Calculated properties

With GFN1-xTB (tight binding), we obtain for B2NP (R3m) (-2% biaxial strain in the (0001) plane) an elastic strain energy of 11.18 meV atom⁻¹ and a mean in-plane stress σ_∥ (positive = tensile) of -10.45 GPa.
With HSE06@PBE, we obtain for KHF₂ (I4/mcm) (+0.75% [100] uniaxial strain) a theoretical energy band gap of 9.82 eV.
With GGA-PBE, we obtain for face-centered cubic Lu a second-order elastic constant C44 of 32.14 GPa.
With GGA-PBE, we obtain for CdSnO₃ (C2/m) (remark: doubtful) a m_h* (harmonic average over directions) of 2.048 m₀.
Calculations on Al₂SeS (R3m) with PBE+D3 yield a formation energy from the elements of -0.82 eV/atom.
Calculations on Sn₃S₄Se₂ (P3̄m1) (P3̄m1 atomic arrangement with 17% mixed pairs) with PET-MAD-S 1.6+D3(BJ) (machine-learned potential) yield a V/N of 23.9 Å³/atom.
Measurements on TiNiSn (F-43m) find a volume of 17.44 Å³/atom (diffraction). With PET-OMat-S+D3(BJ) (machine-learned potential), we obtain for half-Heusler TiNiSn a V/N of 16.9 Å³/atom.
Calculations on NiAs2Se6 (P-31m) with GGA-PBE yield a V/N of 22.0 Å³/atom.
With GGA-PBE, we obtain for RhCo (R3̄m) a cell parameter a of 2.642 Å, a unit cell dimension c of 12.71 Å, a ρ of 10.50 g/cm3 and an average nearest-neighbor distance of 2.610 Å.
With DFT-LDA, we obtain for NiIrCl₆ (C2) (-1.5% [100] uniaxial strain) a net magnetic moment μ of 0.13 μ_B/atom.
With GGA-PBEsol, we obtain for Si₂CGe (Cm) an average DOS within approximately ±0.4 eV of the Fermi level of 0.180 states/eV per atom.
Calculations on Cr₃GaB₄ (Pmmm) ((001) plane strained biaxially by +3.6%) with GGA-PBE yield an average DOS within approximately ±0.2 eV of the Fermi level of 0.612 states/eV per atom.
Calculations on YSi2NbO8 (I-4m2) with GGA-PBE (remark: doubtful) yield an electron band mass of 2.32 m₀.
With PET-MAD-S 1.6 (machine-learned potential), we obtain for BaSrF₂Cl₂ (Imma) (+1% [010] uniaxial strain) a V/N of 21.8 Å³/atom.
When CuInO2 (R-3m) at ambient pressure is measured, the volume is 13.60 Å³/atom (diffraction). With GGA-PBE, we obtain for CuInO₂ (P3m1) (4 GPa) a V/N of 13.7 Å³/atom.
With PW91, we obtain for a sheet of BiSb3Te6 (remark: doubtful: it includes the strain energy of another functional's geometry) a formation energy from the elements of -0.13 eV/atom.
Calculations on a two-dimensional structure of GaSBr (in-plane strain: +1%, biaxial) with PBE0@PBE yield a theoretical smallest direct gap of 3.174 eV.
With PW91, we obtain for Hf2ZrWN4 (P2/m) a theoretical energy band gap of 0.00 eV.
Calculations on NaCl (P6₃/mmc) with r2SCAN meta-GGA (remark: doubtful: it includes the strain energy of another functional's geometry) yield an E − E_rocksalt of 66.11 meV atom⁻¹.
With GGA-PBE, we obtain for NaScZr₂O₆ (I4̄2m) a formation energy from the elements of -3.04 eV/atom.
Calculations on Al₂NP (R3m) ((112̄0) plane strained biaxially by +2%) with GGA-PBEsol yield a relative change in the (112̄0) interplanar spacing of -1.533 %.
With GFN1-xTB (tight binding), we obtain for InGaAlAs₃ (P3m1) (+1.5% [112̄0] uniaxial strain, lateral dimensions fixed) a lowest zone-center optical phonon frequency (negative if imaginary) of 17.75 cm-1.
With GGA-PBE, we obtain for Mn3Co3Pt2 (P-4m2) (+1% uniaxial strain along [001]) a net magnetic moment μ of 1.83 μ_B/atom.
Calculations on W₂MoO₉ (Cmmm) ((001) plane strained biaxially by -1%) with GGA-PBEsol (remark: doubtful: the gap is so narrow that the bands may be inverted) yield an electron band mass of 0.22 m₀.